First-principles data

MgZn₂O₃ in I-4m2, no. 119 by RS-DDH => calculated band gap 3.8 eV [experiment: MgZn2O3 (alloy, P63mc): band gap = 3.99 eV (film, optical transmission)]
NbMnPt₂ in I4/mmm, no. 139 by DFT (LDA) (remark: not the ground state) => net moment 0.7 μB per atom
V₂Se₅ in C2/c, no. 15 by HSE12s => largest spin moment on one atom 2.122 μB
YZn₂Si₂ in C2/m, no. 12 by DFT-PBEsol => density of states within about 0.2 eV of the Fermi level 0.331 states/eV per atom, shear modulus (Hill average) 14.41 GPa, Young's modulus (Hill average) 41.17 GPa, Drude plasma energy (mean over directions) 5.825 eV, resistivity times mean free path, ρλ (mean over directions) 12.52 10⁻¹⁶ Ω m², Poisson's ratio (Hill average) 0.429
ScAlN2 in P3m1, -0.8% biaxial strain in the (0001) plane by DFT-r2SCAN => volume 12 Å³ per atom
AlZr in P4/nmm, on the lattice of MgZr by DFT-r2SCAN => mean distance to the nearest neighbour 2.975 Å
In2AlP2As in P3m1, -0.5% biaxial strain in the (0001) plane by DFT-r2SCAN => strain normal to the (0001) plane 0.276 %
WB₂ in R-3m, no. 166 by DFT-PBEsol => elastic constant C33 931.6 GPa, elastic constant C44 294.0 GPa, Poisson's ratio (Hill average) 0.195, longitudinal speed of sound in a polycrystal 7.391 km/s, transverse speed of sound in a polycrystal 4.550 km/s, elastic Debye temperature 706.8 K
Ga₂Al₂P₃As in R3m, no. 160 by PET-OMat-S (machine-learned potential) => volume 22 Å³ per atom
PtLiAgSb in F-43m, no. 216 by LAK (remark: doubtful: it includes the strain energy of another functional's geometry) => energy of formation -0.3 eV per atom
SnBi₄Se₇ in P-3m1, no. 164 by DFT (LDA) => elastic constant C44 38.05 GPa, Poisson's ratio (Hill average) 0.256
LaAgAlIn in F-43m, no. 216 by MACE-MPA-0 (machine-learned potential) => shear modulus (Hill average) 17.23 GPa, Young's modulus (Hill average) 47.17 GPa, elastic constant C11 81.02 GPa, elastic constant C12 49.64 GPa, elastic constant C44 18.33 GPa, Poisson's ratio (Hill average) 0.369